crystal	symmetry	system	theory	remark	result	observed
MoPtSi	I4mm, no. 107	-	PET-OMAD-S (machine-learned potential)	-	volume 14 Å³ per atom	-
wolframite-type nickel tungstate	-	+3% uniaxial strain along [100], other dimensions held	B3LYP	not the ground state	largest spin moment on one atom 1.698 μB	unstrained NiWO4 (P2/c): ordered moment 2.25 μB (single crystal, for Ni, single-crystal neutron diffraction)